First-principles data

1. CdZn3S2Se2 in R3m: HSE06 hybrid DFT elastic constant C13 38.73 GPa, elastic constant C33 123.3 GPa, elastic constant C44 22.07 GPa, Poisson's ratio (Hill average) 0.317, longitudinal speed of sound in a polycrystal 4.502 km/s, transverse speed of sound in a polycrystal 2.332 km/s
2. Ti4Mo3Rh in Pmmm: r2SCAN meta-GGA density 7.859 g/cm³, mean distance to the nearest neighbour 2.694 Å, lattice constant a 3.105 Å, lattice constant b 4.478 Å, lattice constant c 8.846 Å, mean distance from the Rh site to its 8 nearest neighbours 2.702 Å
3. Fe2P2O7 in C2/m: r2SCAN meta-GGA density 3.931 g/cm³, mean distance to the nearest neighbour 1.620 Å, lattice constant a 6.527 Å, lattice constant b 8.021 Å, lattice constant c 4.700 Å, β of the conventional cell 101.2 °
4. SnSiO4 in I-4, at 7.5 GPa: r2SCAN meta-GGA volume 12.7 Å³/atom
5. PdNiAuIn in Pmmm: SevenNet-0 (machine-learned potential) (remark: doubtful: it relaxed to a cell whose proportions differ from the given one's by over 8%) bulk modulus 130 GPa
6. AuAgCu2 in I4/mmm: r2SCAN+D3(BJ) volume 14.1 Å³/atom
7. V3S5Se in Cm: r2SCAN+rVV10 (remark: without LO-TO splitting) highest zone-center phonon 454 cm-1
8. MgZn5O6 in P-3m1: WC hole mass (harmonic mean over directions) 1.013 m_e
9. Ca4Ga6O13 in I-43m: HSE06 hybrid DFT (remark: without LO-TO splitting) highest zone-center phonon 758 cm-1
10. Ca2CuO3 in Immm: BEEF-vdW density of states within about 0.2 eV of the Fermi level 0.130 states/eV per atom
11. Cs2BaCaZnSe4 in Cm, +1% biaxial strain parallel to (010): PET-OMAD-S (machine-learned potential) energy relative to the unstrained cell 0.603 meV/atom, mean in-plane stress, positive in tension 0.267 GPa
12. InGa3N4 in P-4m2, under uniaxial strain of +2.25% in the [100] direction, other dimensions fixed: PET-OMat-S+D3(BJ) (machine-learned potential) energy relative to the unstrained cell 5.813 meV/atom, uniaxial stress, positive in tension 6.467 GPa
13. InGa4P4Sb in R3m, +4.5% [11-20]/[1-100] shear strain: PET-MAD-S 1.6 (machine-learned potential) lowest optical phonon at the zone centre (negative if imaginary) 36.75 cm⁻¹
14. 3R-AgAlO2, at p = 12 GPa: r2SCAN+rVV10 volume 10.3 Å³/atom [lab value: AgAlO2 (P63/mmc) at ambient pressure: volume 11.09 Å³/atom (diffraction)]
15. MgGa2Se4 in Fd-3m: r2SCAN meta-GGA (remark: doubtful) hole mass (harmonic mean over directions) 0.664 m_e
16. MoRu in P21/m: DFT (PBEsol) (remark: doubtful) mean Fermi velocity 4.379 10⁵ m/s
17. Ta3CrRu4 in Im-3m: PET-OMat-S (machine-learned potential) lowest optical phonon at the zone centre (negative if imaginary) 45.09 cm⁻¹
18. BeZnTe2 in I-42d: WC calculated band gap 2.10 eV
19. Ba2RhPd in R3m, +0.75% uniaxial strain parallel to [1-100]: r2SCAN meta-GGA lattice constant a 4.514 Å, lattice constant c 26.08 Å, density 5.269 g/cm³, mean distance to the nearest neighbour 2.937 Å, shortest distance from Ba to its first shell of neighbours 3.279 Å, longest distance from Ba to its first shell of neighbours 3.314 Å
20. Ni2P in Fm-3m: PBEsol+DMFT largest lasting moment of a d shell in the paramagnet 0.074 μB, largest instantaneous moment of a d shell 1.006 μB, mass enhancement of the quasiparticles 1.303
21. Ti2MoNi in P4/mmm: rev-vdW-DF2 (remark: doubtful) mean Fermi velocity 2.765 10⁵ m/s
22. Cs4BiSb3N4 in Cm: r2SCAN meta-GGA calculated band gap 0.00 eV
23. CdIn4Sb4Se in R3m: HSE12+SOC calculated band gap 0.22 eV
24. MgYAlSn2 in P3m1: r2SCAN meta-GGA (remark: without LO-TO splitting) highest zone-center phonon 258 cm-1